PET-OMat-S+D3(BJ) (machine-learned potential) gives TiNBr (space group R-3m) (+1.5% biaxial strain in the (0001) plane) a mean atomic volume of 16 Å^3/atom. Experiment gives unstrained TiNBr (Pmmn) a volume of 18.26 Å³/atom (diffraction).

PBEsol gives orthorhombic SrSiOSe2 (space group No. 19) a Debye temperature derived from elastic moduli of 251.4 K.

HSE06 predicts that cubic K2HfPoO6 (space group No. 225) has a theoretical min. direct gap of 2.394 eV.

r²SCAN predicts that rock-salt indium antimonide has a lattice parameter a of 6.085 Å, a density of 6.976 g cm⁻³ and a mean distance to the closest neighbouring atom of 3.042 Å. Measurements on InSb (sphalerite, F-43m) find a density of 5778 kg/m³.

OFR2 gives anti-ThCr2Si2-type Er2BiO2 (space group No. 139) (pressure: 2.5 GPa) a net spin moment of 1.1 μB/atom.

HSE06@PBE gives monoclinic InAl2BN4 (space group No. 8) a theoretical energy band gap of 3.3 eV.

HSE06 predicts that tetragonal IrNi6Au (space group No. 123) (lattice parameters set to IrNi6Cu values) has a theoretical energy band gap of 0.0 eV.

r²SCAN predicts that Co3AuSn2 (space group P-3m1) (no spin) (remark: doubtful: it includes the strain energy of another functional's geometry) has a total energy with respect to the ferromagnetically initialised solution of 145.9 meV per Co atom.

r2SCAN+SOC gives monoclinic Ag2AuSb4 (space group No. 12) (+1% biaxial strain in (001), no Poisson relaxation) (remark: doubtful: a control may not isolate what it is meant to, or may not be quite as described) a density of electronic states g(E) within roughly 0.2 eV on either side of the Fermi level of 0.485 states/eV per atom.

r²SCAN gives orthorhombic CoReS4 (space group No. 65) a density of electronic states g(E) within roughly 0.2 eV on either side of the Fermi level of 0.763 states/eV per atom.

PET-OMAD-S+D3(BJ) (machine-learned potential) predicts that trigonal ordered Mg0.25Hg0.75Se0.75Te0.25 (space group No. 156) has a stiffness matrix element C44 of 9.89 GPa, a ν_VRH of 0.402, a polycrystalline longitudinal elastic wave velocity vl of 2.986 km/s, a polycrystalline transverse sound velocity of 1.210 km/s and a Debye temperature derived from elastic moduli of 133.5 K.

PET-OMat-S (machine-learned potential) predicts that orthorhombic CuGaSnSe4 (space group No. 74) has a mean atomic volume of 23 Å^3/atom.

r2SCAN+rVV10 predicts that triclinic C6H12N2Te4 (space group No. 2) has an absorption edge at α = 10 μm⁻¹ of 1.891 eV, a 589 nm reflectivity of 25.65 %, a refractive index at 589 nm of 2.914, an extinction coefficient k at 589 nm of 0.598, a refractive index at 193 nm of 1.682 and an extinction coefficient k at 193 nm of 1.422.

HSEsol gives monoclinic Fe5Ga (space group No. 12) (without spin polarization) a theoretical energy band gap of 0.0 eV.

PBEsol predicts that Ba6MgAu (space group I4/mmm) has an E_f of -0.2 eV/atom.

HSE06 predicts that monoclinic Ta2MnSe4 (space group No. 12) (magnetic ordering: UUD) has a net spin moment of 0.2 μB/atom.

r2SCAN+rVV10 gives C3H3BrO2 (space group Cmc21) (at 1 GPa) a directionally averaged hole effective mass (harmonic mean) of 4.854 m_e and a median energy of optical transitions of 8.824 eV.

r²SCAN predicts that rhombohedral ordered Cd0.625Mg0.375Se0.75Te0.25 (space group No. 160) has an E_f of -0.9 eV/atom.

r²SCAN gives orthorhombic Ga2ZnN (space group No. 63) a density of 6.756 g cm⁻³, a mean distance to the closest neighbouring atom of 2.164 Å, a lattice parameter a of 3.012 Å, a unit-cell edge length b of 15.05 Å, a length of lattice vector c of 4.748 Å and an avg. 1NN shell distance (Ga site) of 2.221 Å.

PET-OMAD-S (machine-learned potential) gives rhombohedral YRu (space group No. 166) a mean atomic volume of 20 Å^3/atom.

rMS-RPBEl gives monoclinic ordered RbTe0.75Se0.25 (space group No. 6) (+3% biaxial strain in (001), no Poisson relaxation) a theoretical min. direct gap of 1.478 eV.

PBEsol predicts that rhombohedral ordered GaO3Br0.5Cl0.5 (space group No. 160) has an E_f of -0.2 eV/atom.

PBEsol+DMFT gives Co3Au3Sn2 (space group Pm) (+2% uniaxial strain along [010]) a largest local d moment surviving at long times in the paramagnet of 0.698 Bohr magnetons, a largest instantaneous d-electron local moment of 1.524 Bohr magnetons and an effective mass enhancement of 2.162.

PBEsol predicts that In2Se (space group Fmm2) has a density of electronic states g(E) within roughly 0.2 eV on either side of the Fermi level of 0.337 states/eV per atom and an average Fermi velocity of 6.933 10⁵ m/s.